Computed values

According to PBEsol+D3, a sheet of ordered Mg0.5Cd0.5Cl2 (No. 12) (1 layer thick) has a cleavage energy of 0.24 J/m².

According to GGA-PBEsol, the (11-20) face of copper chromium disulfide (CuCrS2) (No. 160) (t_film = 6.9 Å) has a surface energy of 0.73 J/m².

At the vdW-DF-cx level, a sheet of SnCuO2 (P4mm) (2 layers) (remark: doubtful) shows a cleavage energy of 0.57 J/m².

At the HSE06@PBE level, the (11-20) face of wurtzite aluminum monophosphide (No. 186) (t_film = 3.9 Å) shows an ionization potential of 6.49 eV.

At the HSE level, antimony incorporated on the tungsten sublattice (Sb(W)) in VWS2Se2 (No. 156) (1-in-4 replacement) shows a net spin moment of the cell of 3.062 μB and a largest spin moment on one atom of 1.120 μB.

According to GGA-PBE, the (100) face of tungsten titanium oxide WTiO4 (No. 119) (t_film = 5.9 Å) has a density of states within about 0.2 eV of the Fermi level of 0.549 states/eV per atom.

At the rSCAN level, the (110) face of NbZrCN (No. 123) (t_film = 9.1 Å) (remark: doubtful: it includes the strain energy of another functional's geometry) shows a surface energy of 1.39 J/m².

According to MACE-MPA-0 (machine-learned potential), tetrataenite (FeNi) has a volume of 11.4 Å³ per atom. In experiments on FeNi (P4/mmm), the volume is 11.49 Å³/atom (diffraction).